How well do first-principles methods describe SrBiO2I (Cmcm)?

Volume: calculated: HSE06 23.34 Å³/atom; GGA-PBEsol 22.48 Å³/atom; r2SCANh 23.16 Å³/atom; r²SCAN 23.32 Å³/atom; PET-OMat-S+D3(BJ) (machine-learned potential) 22.75 Å³/atom; GGA-PBE 24.04 Å³/atom; rev-vdW-DF2 23.02 Å³/atom; PET-OMAD-S (machine-learned potential) 22.47 Å³/atom; MACE-MPA-0 (machine-learned potential) 24.18 Å³/atom; SevenNet-0 (machine-learned potential) 24.11 Å³/atom; r2SCAN+rVV10 22.7 Å³/atom; PBEsol+D3 21.95 Å³/atom; r2SCAN+D4 22.96 Å³/atom; r2SCAN+SOC 23.33 Å³/atom | experiment: 22.80 Å³/atom (diffraction)